First-principles data

Measurements on ZnS (P63mc) find a volume of 19.76 Å³/atom (10-layer polytype, diffraction).
Task: estimate the MACE-MPA-0 (machine-learned potential) result for 10H-ZnS [P63mc] (started as P63mc (form 1)).
Answer: mean atomic volume 20.2 Å3/atom

Q: What does PBE give for LiLuO2 [R-3m]?
A: The average electron effective mass is 0.78 m_e.

Task: estimate the PBEsol result for TaSiC2 [P3m1].
Answer: density of electronic states g(E) within roughly 0.2 eV on either side of the Fermi level 0.219 states/eV per atom

Q: What does MACE-MPA-0 (machine-learned potential) give for AuTlTe2 [I-4m2] (-0.75% biaxial strain in the (001) plane)?
A: The minimum optical phonon frequency ω_min at the Γ point (imaginary modes negative) is 25.99 cm-1.

Task: estimate the optB88-vdW result for Ti3CoPd2Ge3 [Amm2] (+2% uniaxial strain parallel to [001]).
Answer: mean atomic volume 15.3 Å3/atom

Q: What does PET-OMat-S (machine-learned potential) give for LaMnCo [Imma] (-3% isotropic strain within the (001) plane)?
A: The mean atomic volume is 17.0 Å3/atom.

Q: What does PET-OMat-S (machine-learned potential) give for HgCd3S2Te2 [P3m1]?
A: The minimum optical phonon frequency ω_min at the Γ point (imaginary modes negative) is 17.83 cm-1.

Task: estimate the PBE result for NaLiTa2O6 [R3].
Answer: harmonic average of the effective mass of holes over crystal directions 2.671 m_e

Experimentally, TaSe2 (P63/mmc) has a volume of 21.67 Å³/atom (diffraction).
Q: What does PBE+D3(BJ) give for 1T-TaSe2?
A: The mean atomic volume is 21.0 Å3/atom.

Q: What does rev-vdW-DF2 give for a 2D sheet of V3SSe2Te3 (constrained to the Pt3SSe2Te3 lattice)?
A: The electron spin polarization in an energy window around EF is 78.91 % and the largest on-site spin moment is 1.520 Bohr magnetons.

Experiment gives Mg0.5Zn0.5O (alloy) a band gap of 4.5 eV (film, metastable solid solution).
Task: estimate the HSE06@PBE result for MgZnO2 [P3m1] (ordered, space group P3m1, 50% unlike pairs).
Answer: calculated band gap Eg 3.59 eV

Task: estimate the SCAN result for In2Ga4As5Sb [P3m1] (+2% uniaxial strain parallel to [11-20]).
Answer: calculated band gap Eg 0.00 eV

Task: estimate the PBEsol result for FeCo2 [C2/m] (-0.75% uniaxial strain along [001]).
Answer: density of electronic states g(E) within roughly 0.2 eV on either side of the Fermi level 0.926 states/eV per atom, electron spin polarization in an energy window around EF -47.75 %, largest on-site spin moment 2.445 Bohr magnetons, total energy per atom referenced to zero strain 0.519 meV atom⁻¹ and uniaxial stress (tension positive) -2.196 GPa

Task: estimate the PBEsol result for Cd2SeTe [R3m].
Answer: formation energy per atom -0.46 eV per atom

Q: What does LDA give for TiGeO4 [F-43m]?
A: The mean atomic volume is 21.9 Å3/atom.

Task: estimate the r²SCAN result for HfNiSi [F-43m] (+1.5% biaxial strain in the (001) plane) (remark: doubtful).
Answer: average electron effective mass 0.74 m_e

Task: estimate the PBE result for GaAl2Sb3 [P3m1] (4 GPa).
Answer: mean atomic volume 28.2 Å3/atom

Q: What does TPSS give for SnBiBr [P3m1]?
A: The density of electronic states g(E) within roughly 0.2 eV on either side of the Fermi level is 0.433 states/eV per atom and the mean Fermi velocity ⟨vF⟩ is 7.899 10⁵ m/s.

Q: What does PW91 give for MgNiO2 [Fd-3m] (constrained to the FeNiO2 lattice)?
A: The total magnetic moment per atom is 0.50 μB per atom.

Task: estimate the MACE-MPA-0 (machine-learned potential) result for high quartz (SiO2).
Answer: minimum optical phonon frequency ω_min at the Γ point (imaginary modes negative) -54.04 cm-1

When unstrained SrTiO3 (Pm-3m) is measured, the volume is 11.91 Å³/atom (diffraction).
Q: What does r²SCAN give for cubic SrTiO3 [Pm-3m] (+1% uniaxial strain parallel to [001])?
A: The mean atomic volume is 12.0 Å3/atom.

Q: What does r²SCAN give for VTi3Si2Ge2 [Pm]?
A: The cell parameter a is 4.984 Å, the b is 3.659 Å, the length of lattice vector c is 6.548 Å, the ρ is 5.506 g/cc, the average nearest-neighbor distance is 2.495 Å and the ∠(a, c) of the conventional cell is 90.55 °.

Q: What does PBE give for infinite-layer CaCuO2?
A: The in-plane ρ0 × λ (⊥ c) is 12.66 10⁻¹⁶ Ω m² and the bulk resistivity × MFP, c direction is 991.9 10⁻¹⁶ Ω m².

Q: What does MACE-MPA-0 (machine-learned potential) give for Si4GeSn3 [P2] (-2% isotropic strain within the (001) plane)?
A: The total energy per atom referenced to zero strain is 5.006 meV atom⁻¹ and the mean in-plane stress σ∥ (positive = tensile) is -1.541 GPa.